Computed values

At the PET-OMat-S (machine-learned potential) level, cubic Ca3Ag intermetallic (space group Pm-3m) shows a volume of 33 Å³ per atom. At the MACE-MPA-0 (machine-learned potential) level, Y3LuHf8Zr4 (space group P-6m2) shows a volume of 25 Å³ per atom. According to GFN1-xTB (tight binding), orthorhombic Ga2In2P3As (space group Cmm2) has a volume of 24 Å³ per atom. According to SevenNet-l3i5 (machine-learned potential), rhombohedral scandium gallium oxide ScGaO3 (space group R-3) has a volume of 11 Å³ per atom. According to DFT-PBE, tetragonal AuInSn intermetallic (space group I4mm) has a volume of 24 Å³ per atom. At the DFT-PBE level, hexagonal IrAg intermetallic (space group P-6m2) shows a volume of 16 Å³ per atom. According to DFT-PBE, monoclinic GaAlSbBi (space group Cm) has a volume of 32 Å³ per atom. At the CHGNet 0.3.0 (machine-learned potential) level, rhombohedral iron nickel hafnium oxide FeNiHf2O6 (space group R3) shows a volume of 12 Å³ per atom. According to MACE-MPA-0 (machine-learned potential), GeSiO4 (space group Cmmm) has a volume of 9 Å³ per atom. At the MACE-MPA-0+D3(BJ) (machine-learned potential) level, monoclinic WSTe (space group Cm) shows a volume of 21 Å³ per atom. At the DFT (LDA) level, orthorhombic Ge2N2O (space group Cmc21) shows a volume of 13 Å³ per atom. Measurements on it find a volume of 13.68 Å³/atom (diffraction). According to PET-OMAD-S (machine-learned potential), orthorhombic lithium copper bromide LiCuBr2 (space group Pmn21) has a volume of 23 Å³ per atom. According to DFT (r2SCAN), TiWO5 (space group Pmn21) has a volume of 13 Å³ per atom. According to PET-MAD-S 1.6 (machine-learned potential), Ba2PtAuAs2 (space group P-6m2) has a volume of 27 Å³ per atom. According to PET-MAD-S 1.6 (machine-learned potential), tetragonal sodium gallium selenide NaGaSe2 (space group I4/mcm) has a volume of 23 Å³ per atom. At the rev-vdW-DF2 level, trigonal zinc diiodide (space group P-3m1) shows a volume of 32 Å³ per atom. According to DFT (r2SCAN), triclinic NbTaY3La3O14 (space group P1) has a volume of 14 Å³ per atom. At the MACE-MPA-0+D3(BJ) (machine-learned potential) level, monoclinic hafnium titanate (space group C2/m) shows a volume of 13 Å³ per atom. At the DFT-PBE level, orthorhombic CrWGe2Si2 (space group Amm2) shows a volume of 14 Å³ per atom. At the DFT (r2SCAN) level, rhombohedral AlInPSb (space group R3m) shows a volume of 27 Å³ per atom. At the DFT-PBE level, orthorhombic antiperovskite Ca3NAs shows a volume of 22 Å³ per atom. Experiment gives it a volume of 21.45 Å³/atom (diffraction). According to PET-MAD-S 1.6 (machine-learned potential), monoclinic GeSi2N4 (space group P21/m) has a volume of 11 Å³ per atom. At the MACE-MPA-0 (machine-learned potential) level, monoclinic indium gallium scandium oxide InGaSc2O6 (space group Cm) shows a volume of 12 Å³ per atom. At the DFT-PBEsol level, tetragonal neodymium cobalt germanide NdCo2Ge2 (space group I4/mmm) (remark: not the ground state) shows a volume of 16 Å³ per atom.